First-principles data

Formula & Space group & Case & Theory & Remark & Result & experiment \\
\hline
PtNi3 & - & (111) film, about 8 Å thick, with Al for the outermost Pt & GGA-PBE & - & density of states N(E) averaged over approximately E$_{F}$ ± 0.2 eV 1.441 states/eV per atom; spin polarization near E$_{F}$ -61.55 %; largest single-site spin moment (m$_{max}$) 0.454 μB & - \\
CdZnSeTe(11-20) slab & R3m & 4.4 Å slab & PBE+D3 & - & theoretical band gap 2.15 eV & - \\
GST-124 (GeSb$_{2}$Te$_{4}$) & R3m & free-standing 2D crystal, 2-layer & r²SCAN+rVV10 & - & cleavage energy 0.37 J/m² & - \\
BiSb$_{3}$Se$_{3}$Te$_{3}$ & Pm & free-standing 2D crystal, 2-layer & PBE+D3 & doubtful & ionization energy 4.62 eV & - \\
CsFeS$_{2}$ & Imm2 & P substitutional on S (6-fold site), 1 in every 16 substituted & PW91 & doubtful: it includes the strain energy of another functional's geometry & substitution energy 1.54 eV & - \\
rutile germanium oxide & - & Ga substitutional on Ge, 1 in every 8 substituted & GGA-PBEsol & - & a-axis lattice constant 4.445 Å; unit-cell edge length c 2.897 Å; average nearest-neighbor distance at the 6-coordinate dopant site 1.952 Å; change in cell volume per atom 1.243 % & - \\
elemental barium (Ba) & Im-3m & - & LDA & - & volume per atom 53.5 Å³/atom & volume 63.44 Å³/atom (300 K, diffraction) \\
TaMo$_{3}$S$_{8}$ & P-6m2 & N substitutional on S (site 4 of 4), 12.5% N substitution & rVV10 & - & density of states N(E) averaged over approximately E$_{F}$ ± 0.4 eV 0.072 states/eV per atom & - \\
Hf$_{3}$SnSe$_{2}$S$_{6}$ & C2/m & - & r²SCAN+D3(BJ) & - & average distance from Sn to its 6 nearest neighbors 2.614 Å; average distance from Hf to its 6 nearest neighbors 2.577 Å & - \\
PtPdSi$_{2}$(010) slab & Pmc2$_{1}$ & 6.0 Å slab & WC & doubtful: it includes the strain energy of another functional's geometry & surface energy γ 2.13 J/m² & - \\
β-disilver telluride(010) slab & P2$_{1}$/c & 6.6 Å slab & revPBE & - & electron affinity (EA) 4.05 eV & - \\
TaNbAl$_{6}$(010) slab & C2/m & 3.8 Å slab & r²SCAN & - & WF 4.29 eV & - \\
Sn$_{3}$GeO$_{4}$ & I4mm & - & rVV10 & - & E$_{f}$ -1.38 eV per atom & - \\
W2Ag & P-3m1 & (11-20) surface, 4.6 Å film & GGA-PBE & - & WF 4.88 eV & - \\
Sr$_{2}$Cu$_{6}$P$_{5}$ & I4/mmm & As substitutional on P (site 3 of 3), 20% As substitution & LDA & - & density of states N(E) averaged over approximately E$_{F}$ ± 0.4 eV 0.248 states/eV per atom & - \\
As$_{4}$S$_{3}$Se$_{3}$ & Cm & - & LDA & - & effective mass of electrons 0.16 m_e & - \\